DFT results

Formula & Symmetry & System & Theory & Remark & Result & lab value \\
\hline
Li$_4$TiS$_4$ & I$\bar{4}$2m, #121 & - & DFT-r2SCAN & - & Θ$_D$ (elastic) 344.6 K & - \\
RbLiGeF$_6$ & P312, #149 & (11$\bar{2}$0) plane strained biaxially by +1% & DFT-HSE06 & - & photon energy at which the absorption coefficient reaches 10 μm⁻¹ 9.483 eV; R at 589 nm 2.054 %; RI at 589 nm 1.335; k (589 nm) 0.000; RI at 193 nm 1.387; k (193 nm) 0.000 & - \\
chalcopyrite MgGeP$_2$ & - & - & DFT-HSE06 & - & photon energy at which the absorption coefficient reaches 10 μm⁻¹ 2.905 eV; R at 589 nm 27.54 %; RI at 589 nm 3.209; k (589 nm) 0.000; RI at 193 nm 1.984; k (193 nm) 2.563 & - \\
KSrCO3F & P-6m2 & - & GW (G₀W₀@PBE) & - & calculated VBM–CBM gap 6.80 eV & optical gap 6.36 eV (single crystal, UV transmission cut-off wavelength) \\
C10H10Fe & P21/c & at 1 GPa & mBJ & doubtful & electron effective mass 5.80 m_0 & - \\
Cs2NpBr6 & Fm-3m & - & PBEsol+SOC & - & magnetic moment per atom 0.30 Bohr magnetons per atom & - \\
Sr4PbSnS6 & C2/m & - & GLLB-SC & doubtful & directionally averaged hole effective mass (harmonic mean) 0.505 m_0 & - \\
Au$_3$Ag & I4/mmm, #139 & - & MS1 & - & mean atomic volume 16.9 A^3/atom & - \\
Pt$_2$NiAl$_3$ & Fmmm, #69 & - & DFT-PBEsol & - & mean atomic volume 16.4 A^3/atom & - \\
CaYCo$_2$Si & Imm2, #44 & cell parameters taken from CaYCo$_2$Ga & DFT-HSE06 & - & calculated VBM–CBM gap 0.00 eV & - \\
BaCuPS$_4$ & I$\bar{4}$, #82 & - & DFT-HSE06 & - & calculated VBM–CBM gap 3.45 eV & - \\
Hf$_4$InC$_2$Sb & P$\bar{6}$m2, #187 & - & DFT-PBEsol & - & formation energy from the elements -0.80 eV atom⁻¹ & - \\